DFT results

| Formula | Space group | Case | Functional | Result | experiment |
|---|---|---|---|---|---|
| wurtzite SiC | - | biaxial ε∥ = +2%, (0001) plane | DFT-PBEsol | elastic constant C33 506.6 GPa; elastic constant C44 149.4 GPa; energy relative to the unstrained cell 14.54 meV/atom; mean in-plane stress, positive in tension 11.10 GPa; Poisson's ratio (Hill average) 0.148; longitudinal speed of sound in a polycrystal 11.75 km/s | unstrained SiC (phase not stated): Poisson's ratio 0.17 (single crystal), longitudinal speed of sound 12000 m/s, or 12 km/s (ceramic, sintered, typical value) |
| Al3N2P | P3m1 | - | DFT-PBEsol | elastic constant C33 314.1 GPa; elastic constant C44 47.64 GPa; Drude plasma energy (along c) 2.438 eV; resistivity times mean free path, ρλ (mean over directions) 32.82 10⁻¹⁶ Ω m²; resistivity times mean free path, ρλ (in the basal plane) 27.70 10⁻¹⁶ Ω m²; Poisson's ratio (Hill average) 0.302 | - |
| SnSi3 | P-4m2, No. 115 | biaxial ε∥ = +1.5%, (001) plane | DFT-PBEsol | elastic constant C33 110.2 GPa; elastic constant C44 56.19 GPa; energy relative to the unstrained cell 4.054 meV/atom; mean in-plane stress, positive in tension 1.914 GPa; Poisson's ratio (Hill average) 0.231; longitudinal speed of sound in a polycrystal 6.068 km/s | - |
| TaNbMo | P3m1, No. 156 | - | DFT (r2SCAN) | elastic constant C33 240.8 GPa; elastic constant C44 77.42 GPa; Drude plasma energy (mean over directions) 7.191 eV; Drude plasma energy (in the basal plane) 7.240 eV; Drude plasma energy (along c) 7.092 eV; resistivity times mean free path, ρλ (mean over directions) 6.181 10⁻¹⁶ Ω m² | - |
| NbRu3Al2 | P-3m1 | - | DFT-PBEsol | elastic constant C33 383.9 GPa; elastic constant C44 110.5 GPa; Drude plasma energy (mean over directions) 3.720 eV; Drude plasma energy (in the basal plane) 3.840 eV; Drude plasma energy (along c) 3.466 eV; resistivity times mean free path, ρλ (mean over directions) 15.54 10⁻¹⁶ Ω m² | - |
| α-Ti | P63/mmc, No. 194 | - | DFT-PBEsol | elastic constant C33 198.2 GPa; elastic constant C44 41.46 GPa; Poisson's ratio (Hill average) 0.332; longitudinal speed of sound in a polycrystal 6.122 km/s; transverse speed of sound in a polycrystal 3.070 km/s; elastic Debye temperature 401.3 K | C33 180.7 GPa (hcp, single crystal, 298 K), C44 46.7 GPa (hcp, single crystal, 298 K), Poisson's ratio 0.33 (α (hcp), 293 K), longitudinal speed of sound 6.07 km/s (polycrystal, 295 K), transverse speed of sound 3.125 km/s (polycrystal, 295 K), Debye temperature 420 K (hcp, determined near 4 K) |
| O3-NaRhO2 | R-3m | +1% biaxial strain in the (0001) plane | DFT-PBEsol | elastic constant C33 155.4 GPa; elastic constant C44 55.83 GPa; energy relative to the unstrained cell 1.924 meV/atom; mean in-plane stress, positive in tension 3.060 GPa; Poisson's ratio (Hill average) 0.259; longitudinal speed of sound in a polycrystal 5.998 km/s | - |
| TiSiC2 | P-4m2, No. 115 | - | DFT (LDA) | elastic constant C33 317.1 GPa; elastic constant C44 65.40 GPa; Poisson's ratio (Hill average) 0.335; longitudinal speed of sound in a polycrystal 9.049 km/s; transverse speed of sound in a polycrystal 4.507 km/s; elastic Debye temperature 669.2 K | - |
| zincite (ZnO) | - | - | DFT-PBEsol | elastic constant C33 216.4 GPa; elastic constant C44 35.29 GPa; Poisson's ratio (Hill average) 0.377; longitudinal speed of sound in a polycrystal 5.903 km/s; transverse speed of sound in a polycrystal 2.624 km/s; elastic Debye temperature 387.3 K | C33 211 GPa, C44 44.1 GPa (zincite, single crystal, 298 K), Poisson's ratio 0.358 (hexagonal, polycrystal, 293 K), longitudinal speed of sound 6.33 km/s, transverse speed of sound 2.857 km/s (wurtzite, single crystal, 298 K, Hill average from single-crystal constants, ultrasonic pulse), Debye temperature 416 K |
| D022 VAl3 | - | - | DFT-PBEsol | elastic constant C33 276.2 GPa; elastic constant C44 107.3 GPa; Poisson's ratio (Hill average) 0.178; longitudinal speed of sound in a polycrystal 8.390 km/s; transverse speed of sound in a polycrystal 5.252 km/s; elastic Debye temperature 707.6 K | - |
| rhombohedral Al4C3 | R-3m | - | DFT-PBEsol | elastic constant C33 370.0 GPa; elastic constant C44 105.3 GPa; Poisson's ratio (Hill average) 0.219; longitudinal speed of sound in a polycrystal 10.33 km/s; transverse speed of sound in a polycrystal 6.196 km/s; elastic Debye temperature 904.8 K | - |
| TaHf2C3 | P-3m1, No. 164 | - | DFT (r2SCAN) | elastic constant C33 550.1 GPa; elastic constant C44 226.9 GPa; Drude plasma energy (mean over directions) 5.266 eV; Drude plasma energy (in the basal plane) 5.369 eV; Drude plasma energy (along c) 5.052 eV; resistivity times mean free path, ρλ (mean over directions) 14.05 10⁻¹⁶ Ω m² | - |
| ε-TiH2 | I4/mmm, No. 139 | - | DFT-PBEsol | elastic constant C33 169.6 GPa; elastic constant C44 21.29 GPa; Poisson's ratio (Hill average) 0.419; longitudinal speed of sound in a polycrystal 6.829 km/s; transverse speed of sound in a polycrystal 2.552 km/s; elastic Debye temperature 451.7 K | - |
| α-Ga2O3 | R-3c | at 3 GPa | DFT-PBEsol | elastic constant C33 353.1 GPa; elastic constant C44 85.15 GPa; Poisson's ratio (Hill average) 0.314; longitudinal speed of sound in a polycrystal 7.487 km/s; transverse speed of sound in a polycrystal 3.900 km/s; elastic Debye temperature 611.2 K | Ga2O3 (C2/m) at ambient pressure: Debye temperature 738 K; Ga2O3 (β, C2/m) at ambient pressure: Poisson's ratio 0.295 (single crystal) |
| W2Al3 | I4/mmm, No. 139 | - | DFT-PBEsol | elastic constant C33 291.4 GPa; elastic constant C44 110.8 GPa; Drude plasma energy (mean over directions) 4.537 eV; Drude plasma energy (in the basal plane) 4.765 eV; Drude plasma energy (along c) 4.043 eV; resistivity times mean free path, ρλ (mean over directions) 12.15 10⁻¹⁶ Ω m² | - |
| KYO2 | R-3m, No. 166 | cell parameters taken from KLaO2 | DFT-PBEsol | elastic constant C33 82.11 GPa; elastic constant C44 24.41 GPa; Poisson's ratio (Hill average) 0.170; longitudinal speed of sound in a polycrystal 5.016 km/s; transverse speed of sound in a polycrystal 3.163 km/s; elastic Debye temperature 394.0 K | - |